## KInTe2 (space group I4/mcm), +4.5% equibiaxial strain in (110)
PET-MAD-S 1.6 (machine-learned potential) results
volume per atom: 37.3 A^3/atom
measured: unstrained KInTe2 (I4/mcm): volume 33.53 Å³/atom (diffraction)

## tetragonal BTO (space group P4mm), +1.5% equibiaxial strain in (001)
DFT (PBE) results
strain along the (001) plane normal: -2.356 %

## TiWO5 (space group I4mm), under 6 GPa pressure
DFT (r2SCAN) results
calculated smallest direct gap: 1.202 eV

## NiFe (space group R-3m)
DFT (PBEsol) results
mass per unit volume: 8.855 g cm⁻³
nearest-neighbor distance averaged over all atoms: 2.469 Å
a-axis lattice constant: 2.469 Å
lattice constant c: 12.21 Å
smallest separation between any nickel atom and another atom: 2.469 Å
measured: NiFe (tetrataenite, P4/mmm): density 8.28 g/cm³

## ottemannite Sn2S3 (space group Pnma), +1% biaxial strain in the (010) plane
DFT (r2SCAN) results
hole effective mass (harmonic mean over directions): 0.733 m_e

## TeSe (space group C2), C2 order with 100% unlike pairs
HSEsol results
calculated Eg: 0.51 eV
measured: Se0.5Te0.5 (alloy, P3121): optical gap 0.75 eV (approximate, nominal composition, optical absorption)

## ZrSi3O8 (space group Fmm2)
DFT (PBE) results
calculated smallest direct gap: 4.853 eV

## LiIn (space group Pm-3m)
DFT (PBE) results
average DOS within approximately ±0.2 eV of the Fermi level: 0.313 states/eV per atom
Fermi-surface average of vF: 12.22 10⁵ m/s

## CrB-type calcium monosilicide
DFT (PBE) results
average DOS within approximately ±0.2 eV of the Fermi level: 0.451 states/eV per atom
Fermi-surface average of vF: 3.735 10⁵ m/s

## niobium dioxyfluoride (space group P4/mmm)
DFT-LDA results
calculated Eg: 0.94 eV
measured: NbO2F (alloy, Pm-3m): band gap 3.2 eV

## ScHgInC2 (space group P-4m2)
DFT (PBE) results
mass per unit volume: 7.020 g cm⁻³
nearest-neighbor distance averaged over all atoms: 2.400 Å
a-axis lattice constant: 4.011 Å
lattice constant c: 5.651 Å
mean bond length between the Hg site and its 4 nearest neighbours: 2.362 Å

## LiIr (space group P-6m2), +4.5% shear deformation between [0001] and [11-20]
LDA (VWN) results
remark: doubtful
Fermi-surface average of vF: 5.080 10⁵ m/s